DFT results

When orthorhombic ErHf$_2$Zr (space group Pmm2) is calculated with PBEsol, the volume is 23.1 Å³/atom.
In the lab, unstrained HgBr2 (Cmc21) shows a volume of 32.73 Å³/atom (diffraction). When HgBr2 (space group P42/nmc) (-1% biaxial strain in the (001) plane) is calculated with rev-vdW-DF2, the volume is 33.1 Å³/atom.